{"formula": "PdPt₂TeS₄Se", "sg": "P1, No. 1", "xc": "rev-vdW-DF2", "remark": "doubtful: it includes the strain energy of another functional's geometry", "formation energy [eV per atom]": -0.4}
{"formula": "PtCu3", "sg": "Cmmm", "xc": "LDA", "formation energy [eV per atom]": -0.1, "measured": "PtCu3 (Pm-3m): formation enthalpy -43.2 kJ/mol"}
{"formula": "Ba₆SrCa₂Zn₃", "sg": "Cmm2, No. 35", "xc": "r2SCAN", "formation energy [eV per atom]": -0.1}
{"formula": "MgSc₂SiO₆", "sg": "R3̄, No. 148", "xc": "RPA@r2SCAN", "formation energy [eV per atom]": -3.3}
{"formula": "K₂TeCl₄", "sg": "I4/mmm, No. 139", "xc": "vdW-DF2", "formation energy [eV per atom]": -1.6}
{"formula": "ScCu2Al3", "sg": "P6/mmm", "xc": "LDA", "remark": "doubtful: it includes the strain energy of another functional's geometry", "formation energy [eV per atom]": -0.4}
{"formula": "CaAl2P2", "sg": "R-3m", "xc": "HSE06", "formation energy [eV per atom]": -0.8}
{"formula": "GeSiC₃", "sg": "R3̄m, No. 166", "xc": "r2SCAN", "remark": "doubtful: it includes the strain energy of another functional's geometry", "formation energy [eV per atom]": 0.4}
{"formula": "La₂Ga₃Ge", "sg": "Pmm2, No. 25", "xc": "AM05", "formation energy [eV per atom]": -0.8}
{"formula": "ordered NbSe₁.₇₅S₀.₂₅", "sg": "R3m, No. 160", "xc": "HSE06+D3(BJ)", "formation energy [eV per atom]": -1.0}
{"formula": "Sr₂Mn₄PbGe₃", "sg": "Amm2, No. 38", "xc": "PET-OMat-S (machine-learned potential)", "formation energy [eV per atom]": -0.2}
{"formula": "Pt₅Pd", "sg": "P4/mmm, No. 123", "xc": "PBEsol", "formation energy [eV per atom]": 0.0}
{"formula": "Ga₃BP₃Sb", "sg": "Amm2, No. 38", "xc": "HSE06", "formation energy [eV per atom]": -0.3}
{"formula": "PbCd₃SeS₃", "sg": "Cm, No. 8", "xc": "SevenNet-0+D3(BJ) (machine-learned potential)", "formation energy [eV per atom]": -0.6}
{"formula": "BaTa₂O₆", "sg": "C2/m, No. 12", "xc": "vdW-DF2", "formation energy [eV per atom]": -3.4}
{"formula": "ordered Ga₀.₇₅Al₀.₂₅P₀.₅As₀.₅", "sg": "Fmm2, No. 42", "xc": "LDA", "formation energy [eV per atom]": -0.4}